{"compound": "Mg2CdZn2S5", "space_group": "I-4m2", "method": "GGA-PBEsol", "static ε_r": 8}
{"compound": "ThN", "space_group": "Fm-3m", "system": "on the lattice of ScN", "method": "HSE", "electronic density of states near the Fermi level (within about 0.2 eV) [states/eV per atom]": 0.317, "Fermi-surface average of v_F [10⁵ m/s]": 12.00}
{"compound": "NaLiHfF6", "space_group": "P312", "method": "GW (G₀W₀@r2SCAN)", "calculated E_g [eV]": 11.8}
{"compound": "SnSi3O8", "space_group": "Pmmm", "system": "on the lattice of GeSi3O8", "method": "DD-r2SCANH", "calculated minimum direct energy gap [eV]": 8.296}
{"compound": "MgHg4S4Se", "space_group": "R3m", "system": "+1.6% biaxial strain in the (0001) plane", "method": "GGA-PBEsol", "mean atomic volume [Å^3/atom]": 26}
{"compound": "Li2Ca2AsP", "space_group": "P-4m2", "method": "r2SCAN+D3(BJ)", "remark": "doubtful", "directionally averaged hole effective mass (harmonic mean) [m_0]": 2.056}
{"compound": "Zr2As2O", "space_group": "C2/m", "method": "r²SCAN", "d_avg (As site to first-shell neighbours) [Å]": 2.737}
{"compound": "InHAt2", "space_group": "P6_3/mmc", "method": "rVV10", "mean atomic volume [Å^3/atom]": 29}
{"compound": "VRhSb", "space_group": "F-43m", "method": "LDA", "magnetization M [Bohr magnetons per atom]": 0.3}
{"compound": "Ca6SnS8", "space_group": "Fm-3m", "method": "HSE", "density ρ [g/cm^3]": 2.803, "average nearest-neighbour interatomic distance [Å]": 2.720, "a-axis length [Å]": 11.34, "Sn-site bond length averaged over the 6 nearest neighbours [Å]": 2.588}
{"compound": "AuSnAs", "space_group": "P3m1", "method": "r²SCAN", "mean atomic volume [Å^3/atom]": 22}
{"compound": "Ta2O5", "space_group": "Pmmn", "method": "rVV10", "remark": "doubtful", "calculated E_g [eV]": 2.2, "measured": "Ta2O5 (phase not stated): band gap = 3.9 eV"}
{"compound": "monoclinic GaTe", "space_group": "C2/m", "system": "+3% uniaxial strain along [010]", "method": "r2SCAN+D3(BJ)", "mean atomic volume [Å^3/atom]": 31, "measured": "unstrained GaTe (C2/m): volume = 29.94 Å³/atom (diffraction)"}
{"compound": "KBaAs", "space_group": "F-43m", "method": "SCAN", "CBM effective mass [m_0]": 0.25}
{"compound": "Si4GeSn3", "space_group": "P2", "system": "-1.2% uniaxial strain along [001]", "method": "HSE12s", "calculated E_g [eV]": 0.2}
{"compound": "Zn4CdS2Te3", "space_group": "Cm", "method": "PET-MAD-S 1.6 (machine-learned potential)", "ΔE_f [eV atom⁻¹]": -0.7}
{"compound": "BaCa2LaIr", "space_group": "P4/mmm", "method": "r²SCAN", "ΔE_f [eV atom⁻¹]": -0.3}
{"compound": "Sn2AsPS6", "space_group": "R3", "method": "CAM-B3LYP", "calculated E_g [eV]": 4.5}
{"compound": "Sr2MgZn", "space_group": "P4/mmm", "system": "+2.25% shear strain between [100] and [001]", "method": "SCAN", "electronic density of states near the Fermi level (within about 0.2 eV) [states/eV per atom]": 0.749, "Fermi-surface average of v_F [10⁵ m/s]": 4.438, "strain energy [meV atom⁻¹]": 1.487, "tangential stress [GPa]": 0.605}
{"compound": "KAlS2", "space_group": "I-42d", "method": "LDA", "CBM effective mass [m_0]": 0.30}
{"compound": "Cd3AsBr3", "space_group": "Pm", "method": "r²SCAN", "remark": "doubtful: two programs disagree under PBEsol", "interaxial angle β in the conventional cell [°]": 93.75}
{"compound": "Zn5Si", "space_group": "P-62m", "method": "PET-OMat-S (machine-learned potential)", "ΔE_f [eV atom⁻¹]": 0.1}
{"compound": "Ta5V", "space_group": "P4/mmm", "system": "+3% uniaxial strain along [110]", "method": "HSE", "calculated E_g [eV]": 0.0}
{"compound": "IBr", "space_group": "P21/c", "system": "at 4 GPa", "method": "rVV10", "calculated E_g [eV]": 1.0}